Formula & Space group & System & Method & Remark & Result & measured \\
\hline
Pb3SnTi2O9 & Pmm2, no. 25 & +3.6% biaxial strain parallel to (010) & DFT-PBE & - & electron effective mass 0.90 electron masses & - \\
GaAl5As6 & Pmm2 & +3% biaxial strain in the (001) plane, other dimensions held & DFT-PBE & - & mean distance to the nearest neighbour 2.532 Å; shortest distance from As to its first shell of neighbours 2.529 Å; longest distance from As to its first shell of neighbours 2.545 Å & - \\
Mg2InVO6 & Cc, no. 9 & +2% biaxial strain parallel to (001) & DFT-r2SCAN & - & lattice constant a 11.27 Å; lattice constant b 8.063 Å; lattice constant c 5.751 Å; density 4.263 g/cm³; mean distance to the nearest neighbour 1.907 Å; shortest distance from O to its first shell of neighbours 1.716 Å & - \\
alpha-HFeO2 & - & uniaxial ε_[100] = +1.5%, ε_⊥ = 0 & MACE-MPA-0 (machine-learned potential) & - & energy relative to the unstrained cell 1.371 meV/atom; uniaxial stress, positive in tension 3.170 GPa & - \\
layered hexagonal AlN & - & - & GW (G₀W₀@PBE) & - & calculated smallest direct gap 4.768 eV & AlN (F-43m): smallest direct gap = 5.93 eV (film, spectroscopic ellipsometry) \\
CuAu-ordered GaAlAs2 & P-4m2, no. 115 & +2% equibiaxial strain in (001), other strain components zero & PET-OMat-S (machine-learned potential) & without LO-TO splitting & highest zone-center phonon 342 cm⁻¹ & - \\
Hg2Mn3O8 & C2/m & - & DFT-PBE & doubtful & hole mass (harmonic mean over directions) 4.483 m_e & - \\
WVS2Se2 & P3m1 & +2% biaxial strain in the (0001) plane & r2SCAN+rVV10 & - & density of states within about 0.2 eV of the Fermi level 0.156 states/eV per atom; spin polarisation near the Fermi level -38.35 %; largest spin moment on one atom 1.043 μB & - \\
V6AlIn & Pm-3, no. 200 & - & DFT-PBEsol & - & magnetic moment 0.3 μB per atom & - \\
orthorhombic Mo2C & - & +3% biaxial strain parallel to (001) & DFT-PBEsol & - & calculated band gap 0.0 eV & unstrained Mo2C (Pbcn): band gap = 0 eV (a metal, no gap) \\
CuAu-type AgInS2 & - & - & SevenNet-l3i5 (machine-learned potential) & - & volume 25 Å³ per atom & AgInS2 (R-3m): volume = 19.76 Å³/atom (diffraction) \\
Ga4Se3S & P3m1, no. 156 & -3% biaxial strain parallel to (0001) & DFT (LDA) & - & electron effective mass 0.44 electron masses & - \\